{"formula": "La2Ni3Ge", "sg": "P-6m2", "case": "biaxial ε_∥ = -1%, (0001) plane", "xc": "r²SCAN", "unit-cell parameter a [Å]": 4.075, "c lattice constant [Å]": 8.298, "density [g cm⁻³]": 7.329, "average nearest-neighbour interatomic distance [Å]": 2.602, "shortest bond length from La to its first coordination sphere [Å]": 3.101, "distance from La to its farthest first-shell neighbor [Å]": 3.172}
{"formula": "α-B", "sg": "R-3m", "case": "+2.25% uniaxial strain along [11-20], other dimensions held", "xc": "r²SCAN", "lowest Γ-point phonon frequency excluding acoustic modes (imaginary reported as negative) [cm^-1]": 483.1, "mean electronic dielectric constant ε_∞": 9.004, "isotropically averaged refractive index n(λ → ∞)": 3.001, "observed": "unstrained B (beta-rhombohedral, R-3m): electronic permittivity = 8.4 (polycrystal, short-wavelength side of the 21 um absorption band); unstrained B (β-B, R-3m): refractive index = 3.2 (at 1000 nm)"}
{"formula": "CsK2TlCl4", "sg": "P2/m", "case": "under biaxial strain of +2.4% in the (001) plane, other dimensions fixed", "xc": "r²SCAN", "remark": "without LO-TO splitting", "maximum zone-center phonon frequency (no LO-TO splitting) [cm^-1]": 146}
{"formula": "beta-PbO2", "sg": "P4_2/mnm", "xc": "PET-MAD-S 1.6+D3(BJ) (machine-learned potential)", "remark": "without LO-TO splitting", "maximum zone-center phonon frequency (no LO-TO splitting) [cm^-1]": 650, "observed": "highest zone-centre phonon = 653 cm⁻¹ (Raman)"}
{"formula": "Ag2PtCuAl2", "sg": "C2", "xc": "SOGGA11", "formation energy per atom [eV atom⁻¹]": -0.33}
{"formula": "PbTiF6", "sg": "Fm-3m", "xc": "MACE-MPA-0+D3(BJ) (machine-learned potential)", "V/N [A^3/atom]": 20.8}
{"formula": "IrCoGeSi", "sg": "Pmn21", "case": "on the lattice of IrPdGeSi", "xc": "optB86b-vdW", "D(E) averaged from about 0.2 eV below to about 0.2 eV above E_F [states/eV per atom]": 0.771}
{"formula": "Ca2AgSn", "sg": "P4/mmm", "xc": "rev-vdW-DF2", "D(E) averaged from about 0.2 eV below to about 0.2 eV above E_F [states/eV per atom]": 0.438}
{"formula": "LuNi2Si2", "sg": "I4/mmm", "xc": "vdW-DF-cx", "V/N [A^3/atom]": 14.3}
{"formula": "ScZr4TiSi4", "sg": "P4/m", "xc": "PET-OMat-S (machine-learned potential)", "lowest Γ-point phonon frequency excluding acoustic modes (imaginary reported as negative) [cm^-1]": 119.5}
{"formula": "Cs4OBrI", "sg": "I4mm", "xc": "GGA-PBEsol", "V/N [A^3/atom]": 43.7}
{"formula": "CdN6", "sg": "C2", "case": "at 10 GPa", "xc": "r²SCAN", "V/N [A^3/atom]": 11.0}
{"formula": "LaPt3Al2", "sg": "P6/mmm", "case": "strained +6.75% in shear between [0001] and [11-20]", "xc": "SG4", "remark": "without LO-TO splitting", "maximum zone-center phonon frequency (no LO-TO splitting) [cm^-1]": 399}
{"formula": "InGa4PAs4", "sg": "R3m", "case": "at 2 GPa", "xc": "evGW0@r²SCAN", "calculated lowest direct bandgap [eV]": 1.311}
{"formula": "BaCu2HfS4", "sg": "I222", "xc": "r²SCAN", "V/N [A^3/atom]": 24.1}
{"formula": "Sn2BO3Br", "sg": "P321", "xc": "DSH", "calculated lowest direct bandgap [eV]": 4.205}
{"formula": "Ta2CN", "sg": "Amm2", "xc": "r²SCAN", "electron-phonon coupling constant λ": 0.571, "electron mean free path at 300 K [nm]": 4.831}
{"formula": "MoN", "sg": "P6_3/mmc", "xc": "MS2", "V/N [A^3/atom]": 10.0, "observed": "MoN (P63mc): volume = 10.01 Å³/atom (diffraction)"}
{"formula": "shcherbinaite (V2O5)", "case": "biaxial ε_∥ = -0.5%, (001) plane", "xc": "r²SCAN", "lowest Γ-point phonon frequency excluding acoustic modes (imaginary reported as negative) [cm^-1]": 65.89, "mean electronic dielectric constant ε_∞": 4.944, "isotropically averaged refractive index n(λ → ∞)": 2.224, "observed": "unstrained V2O5 (Pmmn): electronic permittivity = 4, refractive index = 2.42"}
{"formula": "YMg3Pt4Sb4", "sg": "P-43m", "xc": "r²SCAN", "K_0 [GPa]": 105}
{"formula": "Zn4Si3GeN8", "sg": "P1", "xc": "r²SCAN", "unit-cell parameter a [Å]": 5.062, "length of lattice vector b [Å]": 5.286, "c lattice constant [Å]": 6.297, "density [g cm⁻³]": 5.228, "average nearest-neighbour interatomic distance [Å]": 1.820, "shortest bond length from Si to its first coordination sphere [Å]": 1.738}
{"formula": "TaZnSi2", "sg": "P4/mmm", "xc": "GGA-PBEsol", "V/N [A^3/atom]": 14.5}
{"formula": "B20 CoSi", "case": "-1.5% [111] uniaxial strain", "xc": "HSE", "elastic strain energy [meV per atom]": 2.559, "axial stress under uniaxial loading (tensile positive) [GPa]": -5.082}
{"formula": "WRh", "sg": "P4/nmm", "xc": "HSE", "remark": "without LO-TO splitting", "maximum zone-center phonon frequency (no LO-TO splitting) [cm^-1]": 252}
{"formula": "LiLuS2", "sg": "R-3m", "xc": "GGA-PBEsol", "lowest Γ-point phonon frequency excluding acoustic modes (imaginary reported as negative) [cm^-1]": 157.2, "mean electronic dielectric constant ε_∞": 6.321, "κ_l,avg (300 K) [W/m·K]": 3.623, "phonon thermal conductivity perpendicular to the c-axis at 300 K [W/m·K]": 4.773, "c-axis phonon thermal conductivity κ_ph at T = 300 K [W/m·K]": 1.323, "isotopically pure lattice thermal conductivity κ_pure at 300 K, averaged over x, y and z [W/m·K]": 3.630}
{"formula": "LaTiCu2Ga", "sg": "I-4m2", "xc": "r²SCAN", "intrinsic resistivity at 300 K [μΩ cm]": 100.0}
{"formula": "NiPd4Al5", "sg": "P4/mmm", "xc": "r²SCAN", "density [g cm⁻³]": 7.493, "average nearest-neighbour interatomic distance [Å]": 2.600, "unit-cell parameter a [Å]": 3.018, "c lattice constant [Å]": 15.07, "average distance from the Pd site to its first coordination shell [Å]": 2.737}
{"formula": "Cu2B2STeSe2", "sg": "C2", "xc": "r²SCAN", "mean electronic dielectric constant ε_∞": 9.322, "isotropically averaged refractive index n(λ → ∞)": 3.053}
{"formula": "NiPt5Co2", "sg": "I4/mmm", "xc": "GGA-PBEsol", "V/N [A^3/atom]": 13.5}
{"formula": "Ag3Cu", "sg": "I4/mmm", "xc": "PBEsol+SOC", "D(E) averaged from about 0.2 eV below to about 0.2 eV above E_F [states/eV per atom]": 0.283}
{"formula": "Au2Al2Se3Te", "sg": "C2", "xc": "SevenNet-0+D3(BJ) (machine-learned potential)", "remark": "doubtful: it relaxed to a cell whose proportions differ from the given one's by over 8%", "K_0 [GPa]": 52}
{"formula": "NaLiSrSiO4", "sg": "I-4", "case": "-3% biaxial strain in the (001) plane", "xc": "CHGNet 0.3.0+D3(BJ) (machine-learned potential)", "V/N [A^3/atom]": 11.8}